Simulation summary

DFT-PBE predicts that tetragonal cerium lanthanum tantalum telluride (CeLaTa$_{2}$Te$_{2}$) [No. 99] has a volume of 29.5 A^3/atom.
DFT (LDA) gives orthorhombic In$_{2}$AlP$_{2}$As [No. 44] a volume of 23.9 A^3/atom.
DFT-PBEsol gives orthorhombic Nb-Co-Cu compound NbCoCu [No. 74] (uniaxially strained by -2.4% along [001]) a volume of 12.7 A^3/atom.
MACE-MPA-0 (machine-learned potential) predicts that monoclinic ScInSi$_{2}$O$_{7}$ [No. 5] (uniaxially strained by +1% along [010]) has a volume of 12.2 A^3/atom.
optB86b-vdW gives cubic strontium zirconium oxide a volume of 14.3 A^3/atom. Experiment gives SrZrO3 (Pnma) a volume of 13.79 Å³/atom (diffraction).
DFT-PBE gives tetragonal Cd$_{3}$STe$_{2}$ [No. 139] a volume of 26.4 A^3/atom.
GFN1-xTB (tight binding) gives rhombohedral ordered InP$_{0.75}$Sb$_{0.25}$ [No. 160] a volume of 28.2 A^3/atom.
MEAM (force field) gives orthorhombic Mn-Fe-Co-Ni compound MnFe$_{2}$Co$_{2}$Ni$_{7}$ [No. 47] (biaxially strained by -1% in the (001) plane) a volume of 11.1 A^3/atom.
DFT-PBEsol gives orthorhombic lithium lanthanum cadmium phosphide (LiLaCdP$_{2}$) [No. 47] a volume of 19.2 A^3/atom.
CHGNet 0.3.0 (machine-learned potential) gives W2RhCoAl4 [R-3m] (at 12 GPa) a volume of 13.2 A^3/atom.
GFN1-xTB (tight binding) predicts that Chevrel-phase Mo$_{6}$PbS$_{8}$ has a volume of 19.8 A^3/atom. As measured, it has a volume of 18.63 Å³/atom (diffraction).
MACE-MPA-0 (machine-learned potential) predicts that pyrite-type ruthenium disulphide [No. 205] has a volume of 15.3 A^3/atom. Experiment gives it a volume of 14.72 Å³/atom (diffraction).